First-principles data

Compound & Space group & Method & Calculated energy gap [eV] & measured \\
\hline
Ag$_{2}$TiF$_{6}$ & P4$_{2}$/mnm & hybrid DFT (HSE06) & 4.22 & - \\
KSr(CO$_{3}$)F & P-6m2 & hybrid DFT (HSE06) & 5.91 & optical gap = 6.36 eV (single crystal, UV transmission cut-off wavelength) \\
YCoSi$_{2}$ & P2$_{1}$/m & DFT (r2SCAN) & 0.00 & - \\
Y$_{8}$NiSn$_{2}$ & C2/m & DFT (r2SCAN) & 0.00 & - \\
MnAl$_{2}$Sb$_{2}$(PO$_{4}$)$_{6}$ & P2$_{1}$/c & hybrid DFT (HSE06) & 4.20 & - \\
K$_{2}$MoS$_{4}$ & Pnma & hybrid DFT (HSE06) & 2.09 & - \\
Sc2Ru2Al & Immm & DFT (r2SCAN) & 0.00 & - \\
Zr2ON2 & P1 & hybrid DFT (HSE06) & 2.79 & - \\
C10H4O2S2 & P21/c & r2SCAN+rVV10 & 1.81 & - \\
Cs$_{2}$KIn$_{3}$F$_{12}$ & R-3m & hybrid DFT (HSE06) & 6.76 & - \\
Ni$_{2}$RhSb & C2/m & hybrid DFT (HSE06) & 0.00 & - \\
Cs$_{3}$Ca$_{4}$F$_{12}$ & Im-3m & hybrid DFT (HSE06) & 0.00 & - \\
Cs6PoO6 & R-3 & hybrid DFT (HSE06) & 2.68 & - \\
LaThNi$_{2}$ & P2$_{1}$/m & DFT (r2SCAN) & 0.00 & - \\
Ag$_{2}$MgMn$_{2}$O$_{6}$ & R-3 & r2SCAN+U & 1.56 & - \\
YBi$_{2}$TaO$_{7}$ & Imma & DFT (r2SCAN) & 2.68 & - \\
Cs$_{6}$Au$_{4}$H & P4/mnc & DFT (r2SCAN) & 0.00 & - \\
sodalite-type Ca$_{4}$Al$_{6}$WO$_{16}$ & I-43m & hybrid DFT (HSE06) & 5.54 & - \\
Na$_{2}$SeS & P-6m2 & hybrid DFT (HSE06) & 1.77 & - \\
KYP$_{2}$O$_{6}$ & C2/c & hybrid DFT (HSE06) & 6.02 & - \\
AgCd$_{2}$CoF$_{8}$ & Cmmm & hybrid DFT (HSE06) & 0.07 & - \\
K2AgClF6 & P-1 & hybrid DFT (HSE06) & 2.54 & - \\
C$_{26}$H$_{30}$N$_{4}$S$_{4}$ & P-1 & hybrid DFT (HSE06) & 2.60 & - \\
RbPO2F2 & Pnma & hybrid DFT (HSE06) & 7.30 & - \\
SrCe$_{2}$ZnN$_{4}$ & Cmcm & hybrid DFT (HSE06) & 2.28 & - \\
elpasolite Cs$_{2}$LiUCl$_{6}$ & - & r2SCAN+U & 2.49 & - \\
InCr$_{2}$S$_{4}$ & Fd-3m & hybrid DFT (HSE06) & 0.00 & - \\
KTl$_{2}$PO$_{4}$ & Pmn2$_{1}$ & r2SCAN+rVV10 & 1.58 & - \\
marcasite-type CuSe$_{2}$ & - & hybrid DFT (HSE06) & 0.00 & CuSe2 (Pa-3): band gap = 0 eV (a metal, no gap) \\
ZnAlSbTe & R3m & GW (G0W0@r2SCAN) & 2.28 & - \\
Pb$_{2}$Ac$_{2}$O$_{7}$ & Fd-3m & hybrid DFT (HSE06) & 1.77 & - \\
SrMn$_{2}$(P$_{2}$O$_{7}$)$_{2}$ & P-1 & hybrid DFT (HSE06) & 3.18 & - \\